First-principles data

1. TaV5Rh2 (P-4m2), (001) plane strained biaxially by +2%, remaining dimensions unchanged: DFT (r2SCAN) energy relative to the unstrained cell 18.52 meV/atom, mean in-plane stress, positive in tension 10.31 GPa
2. Zn2SnSSe2 (Imm2): DFT (PBEsol) formation energy -0.42 eV/atom
3. Sc2TiO (P63/mmc), keeping the Sc2ZrO lattice: MS2 density of states within about 0.2 eV of the Fermi level 0.911 states/eV per atom
4. tetragonal Sr3Ru2O7, (001) plane strained biaxially by -1.6%: DFT (PBEsol) (remark: doubtful) energy relative to the unstrained cell -0.591 meV/atom, mean in-plane stress, positive in tension -1.283 GPa
5. La2PbTiO6 (R3): vdW-DF-C09 (remark: doubtful: it includes the strain energy of another functional's geometry) formation energy -3.15 eV/atom
6. CaAl2 (R-3m): DFT (r2SCAN) volume 24.8 Å³/atom [expt.: CaAl2 (Fd-3m): volume = 21.49 Å³/atom (diffraction)]
7. NiCu9 (Cm), uniaxial strain ∥ [001]: -1%: DFT (PBEsol) density of states within about 0.2 eV of the Fermi level 0.381 states/eV per atom, energy relative to the unstrained cell 0.540 meV/atom, uniaxial stress, positive in tension -1.328 GPa
8. Ta2V3W (R-3m), (11-20) plane strained biaxially by -1%: hybrid DFT (HSE06) volume 15.2 Å³/atom